{"compound": "InGaAlN3", "space_group": "Cm", "system": "-2.4% biaxial strain in the (010) plane", "method": "GGA-PBE", "unit-cell edge length a [angstrom]": 11.94, "b [angstrom]": 3.354, "lattice constant c [angstrom]": 7.666, "calculated density [g/cm^3]": 5.685, "mean nearest-neighbour distance [angstrom]": 1.937, "shortest Al–X distance (X in the first shell) [angstrom]": 1.840}
{"compound": "rhombohedral SnSi₃", "space_group": "R3m", "method": "GGA-PBEsol", "unit-cell edge length a [angstrom]": 4.034, "lattice constant c [angstrom]": 39.71, "calculated density [g/cm^3]": 3.614, "mean nearest-neighbour distance [angstrom]": 2.426, "shortest Sn–X distance (X in the first shell) [angstrom]": 2.526, "distance from tin to the furthest atom in its first coordination sphere [angstrom]": 2.596}
{"compound": "orthorhombic WMo₃Te₈", "space_group": "Pmm2", "system": "+0.8% biaxial strain parallel to (010)", "method": "rev-vdW-DF2", "unit-cell edge length a [angstrom]": 3.563, "b [angstrom]": 14.01, "lattice constant c [angstrom]": 6.173, "calculated density [g/cm^3]": 8.041, "mean nearest-neighbour distance [angstrom]": 2.737, "shortest Te–X distance (X in the first shell) [angstrom]": 2.737}
{"compound": "hexagonal PbSi₂C₃", "space_group": "P6₃mc", "system": "-1.5% biaxial strain parallel to (112̄0)", "method": "GGA-PBEsol", "unit-cell edge length a [angstrom]": 3.245, "lattice constant c [angstrom]": 16.13, "calculated density [g/cm^3]": 6.685, "mean nearest-neighbour distance [angstrom]": 1.908, "shortest Si–X distance (X in the first shell) [angstrom]": 1.821, "distance from silicon to the furthest atom in its first coordination sphere [angstrom]": 1.980}
{"compound": "Ir4CoCu4Al7", "space_group": "Cmm2", "system": "-0.75% biaxial strain in the (100) plane", "method": "DFT-LDA", "unit-cell edge length a [angstrom]": 5.066, "b [angstrom]": 7.864, "lattice constant c [angstrom]": 10.23, "calculated density [g/cm^3]": 10.36, "mean nearest-neighbour distance [angstrom]": 2.501, "shortest Al–X distance (X in the first shell) [angstrom]": 2.487}
{"compound": "orthorhombic CsTlP₂S₆", "space_group": "Imm2", "method": "GGA-PBEsol", "unit-cell edge length a [angstrom]": 7.078, "b [angstrom]": 9.063, "lattice constant c [angstrom]": 8.344, "calculated density [g/cm^3]": 3.671, "mean nearest-neighbour distance [angstrom]": 2.296}
{"compound": "LuZn3PAs2", "space_group": "P-6m2", "system": "+0.5% uniaxial strain along [0001]", "method": "DFT-LDA", "unit-cell edge length a [angstrom]": 4.322, "lattice constant c [angstrom]": 10.26, "calculated density [g/cm^3]": 5.519, "mean nearest-neighbour distance [angstrom]": 2.361, "shortest Lu–X distance (X in the first shell) [angstrom]": 2.495, "distance from lutetium to the furthest atom in its first coordination sphere [angstrom]": 2.495}
{"compound": "orthorhombic AlBN₂", "space_group": "Amm2", "system": "at 1.5 GPa", "method": "rVV10", "unit-cell edge length a [angstrom]": 6.321, "b [angstrom]": 2.783, "lattice constant c [angstrom]": 14.99, "calculated density [g/cm^3]": 2.485, "mean nearest-neighbour distance [angstrom]": 1.562, "shortest N–X distance (X in the first shell) [angstrom]": 1.385}
{"compound": "monoclinic Ga₄PAs₃", "space_group": "Cm", "method": "r2SCAN meta-GGA", "unit-cell edge length a [angstrom]": 14.73, "b [angstrom]": 3.956, "lattice constant c [angstrom]": 6.848, "calculated density [g/cm^3]": 5.024, "mean nearest-neighbour distance [angstrom]": 2.410, "β (conventional cell) [deg]": 117.7}
{"compound": "TiRhCu2Al8", "space_group": "P422", "method": "GGA-PBEsol", "unit-cell edge length a [angstrom]": 6.129, "lattice constant c [angstrom]": 4.947, "calculated density [g/cm^3]": 4.411, "mean nearest-neighbour distance [angstrom]": 2.517}
{"compound": "trigonal In₃Ga₂AlN₆", "space_group": "P3m1", "method": "GGA-PBEsol", "unit-cell edge length a [angstrom]": 3.340, "lattice constant c [angstrom]": 16.44, "calculated density [g/cm^3]": 6.222, "mean nearest-neighbour distance [angstrom]": 2.002}
{"compound": "trigonal PtSnWSe₆", "space_group": "P3m1", "system": "at 1 GPa", "method": "rev-vdW-DF2", "unit-cell edge length a [angstrom]": 3.665, "lattice constant c [angstrom]": 17.22, "calculated density [g/cm^3]": 8.055, "mean nearest-neighbour distance [angstrom]": 2.601, "shortest Sn–X distance (X in the first shell) [angstrom]": 2.690, "distance from tin to the furthest atom in its first coordination sphere [angstrom]": 2.693}
{"compound": "monoclinic BiFe₂SbO₆", "space_group": "Cm", "system": "+2% biaxial strain parallel to (100)", "method": "GGA-PBE", "unit-cell edge length a [angstrom]": 5.407, "b [angstrom]": 5.488, "lattice constant c [angstrom]": 10.14, "calculated density [g/cm^3]": 5.985, "mean nearest-neighbour distance [angstrom]": 1.969, "shortest Sb–X distance (X in the first shell) [angstrom]": 2.055}
{"compound": "TaCo2Al", "space_group": "P4/mmm", "system": "spins ferromagnetic", "method": "GGA-PBEsol", "unit-cell edge length a [angstrom]": 4.167, "lattice constant c [angstrom]": 2.941, "calculated density [g/cm^3]": 10.60, "mean nearest-neighbour distance [angstrom]": 2.550}
{"compound": "NiAs-type MoN", "space_group": "P63/mmc", "method": "GGA-PBE", "unit-cell edge length a [angstrom]": 2.858, "lattice constant c [angstrom]": 5.689, "calculated density [g/cm^3]": 9.074, "mean nearest-neighbour distance [angstrom]": 2.178, "shortest N–X distance (X in the first shell) [angstrom]": 2.178, "distance from nitrogen to the furthest atom in its first coordination sphere [angstrom]": 2.178, "experiment": "MoN (hexagonal): density 9.18 g/cm³ (theoretical (full) density)"}
{"compound": "Pb4SnSeTe4", "space_group": "P4mm", "method": "rev-vdW-DF2", "unit-cell edge length a [angstrom]": 3.910, "lattice constant c [angstrom]": 20.17, "calculated density [g/cm^3]": 8.277, "mean nearest-neighbour distance [angstrom]": 3.211}
{"compound": "orthorhombic silicon(IV) oxide (SiO₂)", "space_group": "C222₁", "system": "-4.5% biaxial strain parallel to (100)", "method": "r2SCAN meta-GGA", "unit-cell edge length a [angstrom]": 4.869, "b [angstrom]": 8.446, "lattice constant c [angstrom]": 7.835, "calculated density [g/cm^3]": 2.477, "mean nearest-neighbour distance [angstrom]": 1.602, "shortest Si–X distance (X in the first shell) [angstrom]": 1.592, "experiment": "SiO2 (C2221): a = 5.034, b = 8.755, c = 8.212 Å (diffraction, on the paper's own axes); unstrained SiO2 (α-tridymite, C2221): density 2.26 g/cm³ (natural mineral)"}
{"compound": "orthorhombic Ga₂TeS", "space_group": "Ima2", "method": "GGA-PBE", "unit-cell edge length a [angstrom]": 6.343, "b [angstrom]": 7.594, "lattice constant c [angstrom]": 8.784, "calculated density [g/cm^3]": 4.696, "mean nearest-neighbour distance [angstrom]": 2.615}
{"compound": "InGa2AlAs4", "space_group": "R3m", "method": "GGA-PBE", "unit-cell edge length a [angstrom]": 4.141, "lattice constant c [angstrom]": 40.66, "calculated density [g/cm^3]": 4.794, "mean nearest-neighbour distance [angstrom]": 2.507}
{"compound": "tetragonal BaSrNb₂O₆", "space_group": "P4/mmm", "system": "at 3 GPa", "method": "GGA-PBE", "unit-cell edge length a [angstrom]": 4.072, "lattice constant c [angstrom]": 8.140, "calculated density [g/cm^3]": 6.235, "mean nearest-neighbour distance [angstrom]": 2.194, "average of the 6 shortest interatomic distances from the Nb site [angstrom]": 2.036}
{"compound": "Mo", "space_group": "Im-3m", "system": "+2.4% uniaxial strain along [111]", "method": "GGA-PBEsol", "unit-cell edge length a [angstrom]": 3.137, "calculated density [g/cm^3]": 10.33, "mean nearest-neighbour distance [angstrom]": 2.697, "shortest Mo–X distance (X in the first shell) [angstrom]": 2.697, "distance from molybdenum to the furthest atom in its first coordination sphere [angstrom]": 2.774, "mean transverse strain ε_trans [%]": -0.798, "experiment": "unstrained Mo (bc cubic, Im-3m): density 10.2 g/cm³ (293 K); unstrained Mo (bcc, Im-3m): a = 3.15 Å (298 K)"}
{"compound": "SiNb2N3", "space_group": "P-3m1", "system": "-3.6% biaxial strain in the (0001) plane", "method": "GGA-PBE", "unit-cell edge length a [angstrom]": 2.757, "lattice constant c [angstrom]": 16.91, "calculated density [g/cm^3]": 7.634, "mean nearest-neighbour distance [angstrom]": 2.039, "shortest N–X distance (X in the first shell) [angstrom]": 1.882, "distance from nitrogen to the furthest atom in its first coordination sphere [angstrom]": 2.195}
{"compound": "ZrCuSiAs-type LaMnAsO", "system": "at 4 GPa", "method": "r2SCAN meta-GGA", "unit-cell edge length a [angstrom]": 4.068, "lattice constant c [angstrom]": 8.847, "calculated density [g/cm^3]": 6.461, "mean nearest-neighbour distance [angstrom]": 2.439, "average of the 4 shortest interatomic distances from the As site [angstrom]": 2.514, "experiment": "LaMnAsO (P4/nmm) at ambient pressure: a = 4.124, c = 9.03 Å (quoted from Nientiedt et al. 1997)"}
{"compound": "monoclinic InGaTeSe", "space_group": "P2/m", "system": "-0.8% uniaxial strain parallel to [001]", "method": "r2SCAN meta-GGA", "unit-cell edge length a [angstrom]": 7.180, "b [angstrom]": 4.194, "lattice constant c [angstrom]": 10.25, "calculated density [g/cm^3]": 6.309, "mean nearest-neighbour distance [angstrom]": 2.888, "shortest Se–X distance (X in the first shell) [angstrom]": 2.850}
{"compound": "monoclinic hafnium titanate (HfTiO₄)", "space_group": "C2/m", "system": "-0.8% biaxial strain parallel to (001)", "method": "GGA-PBEsol", "unit-cell edge length a [angstrom]": 10.67, "b [angstrom]": 3.847, "lattice constant c [angstrom]": 7.767, "calculated density [g/cm^3]": 6.460, "mean nearest-neighbour distance [angstrom]": 1.958, "shortest Ti–X distance (X in the first shell) [angstrom]": 1.934, "experiment": "unstrained HfTiO4 (Pbcn): density 7.21 g/cm³"}
{"compound": "monoclinic barium bismuth oxide", "space_group": "C2/m", "method": "r2SCAN meta-GGA", "unit-cell edge length a [angstrom]": 10.65, "b [angstrom]": 6.156, "lattice constant c [angstrom]": 6.214, "calculated density [g/cm^3]": 7.880, "mean nearest-neighbour distance [angstrom]": 2.262, "β (conventional cell) [deg]": 125.3, "experiment": "a = 4.354 Å (perovskite, pseudo-cubic cell parameter of monoclinic crystal, powder x-ray diffraction, on the paper's own axes); BaBiO3 (orthorhombic): density 7.88 g/cm³"}
{"compound": "tetragonal La₂Ni₄GeP₃", "space_group": "P4mm", "method": "GGA-PBE", "unit-cell edge length a [angstrom]": 4.045, "lattice constant c [angstrom]": 9.745}
{"compound": "rhombohedral Ti₅RuAlC₃", "space_group": "R3m", "method": "DFT-LDA", "unit-cell edge length a [angstrom]": 2.995, "lattice constant c [angstrom]": 46.69, "calculated density [g/cm^3]": 5.539, "mean nearest-neighbour distance [angstrom]": 2.205, "shortest Al–X distance (X in the first shell) [angstrom]": 2.832, "distance from aluminum to the furthest atom in its first coordination sphere [angstrom]": 2.995}
{"compound": "cubic nickel disilicide (NiSi₂)", "space_group": "Fm3̄m", "system": "at 1.5 GPa", "method": "GGA-PBE", "unit-cell edge length a [angstrom]": 5.426, "calculated density [g/cm^3]": 4.776, "mean nearest-neighbour distance [angstrom]": 2.350, "shortest Si–X distance (X in the first shell) [angstrom]": 2.350, "distance from silicon to the furthest atom in its first coordination sphere [angstrom]": 2.350, "volume change [%]": -1.024, "experiment": "NiSi2 (C1 (CaF2 type), Fm-3m) at ambient pressure: density 4.84 g/cm³; NiSi2 (fluorite, Fm-3m) at ambient pressure: a = 5.39 Å"}
{"compound": "monoclinic WMo₃N₂", "space_group": "C2/m", "system": "+2% biaxial strain parallel to (010)", "method": "r2SCAN meta-GGA", "unit-cell edge length a [angstrom]": 9.379, "b [angstrom]": 4.191, "lattice constant c [angstrom]": 8.572, "calculated density [g/cm^3]": 11.07, "mean nearest-neighbour distance [angstrom]": 2.120, "shortest N–X distance (X in the first shell) [angstrom]": 2.103}
{"compound": "In3GaAl4O12", "space_group": "R3", "method": "GGA-PBEsol", "unit-cell edge length a [angstrom]": 5.087, "lattice constant c [angstrom]": 26.71, "calculated density [g/cm^3]": 5.942, "mean nearest-neighbour distance [angstrom]": 1.924}
{"compound": "β′-CuZn", "system": "at 2.5 GPa", "method": "GGA-PBE", "unit-cell edge length a [angstrom]": 2.939, "calculated density [g/cm^3]": 8.429, "mean nearest-neighbour distance [angstrom]": 2.546, "shortest Zn–X distance (X in the first shell) [angstrom]": 2.546, "distance from zinc to the furthest atom in its first coordination sphere [angstrom]": 2.546, "volume change [%]": -1.985, "experiment": "CuZn (zhanghengite, Pm-3m) at ambient pressure: density 8.32 g/cm³ (calculated from X-ray cell); CuZn (Pm-3m) at ambient pressure: a = 2.958 Å"}